Simulation summary

compound	symmetry	case	theory	calculated electronic band gap [eV]	measured
MgCd2HgTe4	Pm	-	PBEsol	0.49	-
Mo1 N3 V2	No. 155	-	PBEsol	0.00	-
rhombohedral perovskite KNbO3	-	biaxially strained by +2.4% in the (11-20) plane, cell otherwise fixed	PBEsol	2.37	-
NaCl-type GaN	-	-	LDA	0.61	GaN (wurtzite, P63mc): band gap = 3.4 eV (optical)